DFT results

GGA-PBE predicts that Sb (I41/amd) (remark: without LO-TO splitting) has a highest Γ-point phonon frequency of 92 cm-1. Experiment gives Sb (R-3m) a highest zone-centre phonon of 150 cm⁻¹ (at room temperature, by Raman spectroscopy, on crystalline antimony of 99.999% purity).
GGA-PBEsol gives Nb2O5 (niobium oxide) (Pmmn) an effective mass of electrons of 0.59 m_e. Measurements on Nb2O5 (α) find an electron mass of 4 m_e (oxygen-deficient, n-type, Seebeck effect).
PET-OMat-S (machine-learned potential) predicts that a 2D sheet of ordered InTe0.5Se0.5 (biaxially strained in plane by +0.75%) has a strain energy E_s of 0.801 meV/atom and an average in-plane stress σ_2D (+ tensile, − compressive) of 0.428 N/m.
MACE-MPA-0 (machine-learned potential) gives PbTiO2Se (Pmm2) (remark: doubtful: it includes the strain energy of another functional's geometry) an E_f of -1.76 eV atom⁻¹.
GGA-PBE gives β-HgS (F-43m) (at the lattice parameters of CdS) an isotropic shear modulus μ (Hill approximation) of 14.07 GPa, a Hill-averaged Young's modulus of 39.14 GPa, an elastic tensor component C11 of 69.15 GPa, an elastic tensor component C12 of 55.15 GPa, an elastic tensor component C44 of 22.38 GPa and a ν_H of 0.391. As measured, unstrained HgS (cubic, F-43m) has a C11 of 81.3 GPa and a C12 of 62.2 GPa. As measured, unstrained HgS (β, F-43m) has a C44 of 26.4 GPa (300 K).
GGA-PBEsol gives SrSc2HfO6 (strontium scandium hafnium oxide) (Imm2) ((001) biaxial strain, ε = -1.5%) an effective mass of electrons of 1.27 m_e.
GGA-PBE predicts that ordered In0.5Al0.5Sb (R3m) (uniaxial [0001] strain of -2%) has an effective mass of electrons of 0.03 m_e.
GGA-PBEsol predicts that beta-SbO2 (uniaxial [100] strain of -3%) has a V/N of 12.6 Å^3/atom. Experiment gives unstrained SbO2 (C2/c) a volume of 12.66 Å³/atom (diffraction).
r2SCAN meta-GGA gives a 2D sheet of HfSSe (remark: doubtful) a conduction band minimum below the vacuum level of 4.91 eV.
GGA-PBEsol gives Al4Zr2C5 (R-3m) (+1.5% biaxial strain in the (0001) plane) a density of electronic states g(E) within roughly 0.4 eV on either side of the Fermi level of 0.175 states/eV per atom, a strain energy E_s of 7.465 meV/atom and a mean in-plane normal stress in the tension-positive convention of 6.611 GPa.
GGA-PBEsol predicts that cryolite-type Na3YF6 (remark: doubtful) has a m_h* (harmonic average over directions) of 8.441 m_e.
GGA-PBE predicts that CSi7 (R3) has a mass per unit volume of 2.713 g cm⁻³, a mean nearest-neighbour distance of 2.093 Å, a lattice constant a of 8.830 Å, a cell parameter along the c axis of 5.671 Å and a mean C-site bond distance (CN = 4) of 1.977 Å.
HSE06 hybrid DFT predicts that a 2D sheet of Si3C5 has a computed lowest direct bandgap of 2.162 eV.
PET-OMAD-S+D3(BJ) (machine-learned potential) predicts that WMo3S6Se2 (Cm) (+4.5% biaxial strain in the (100) plane, other dimensions held) has a strain energy E_s of 57.51 meV/atom and a mean in-plane normal stress in the tension-positive convention of 11.10 GPa.
PBE0 gives Ga3As2Sb (I-4m2) a computed E_gap of 1.48 eV.
GGA-PBEsol predicts that CrTi2HfN4 (Pmmm) has a V/N of 9.7 Å^3/atom.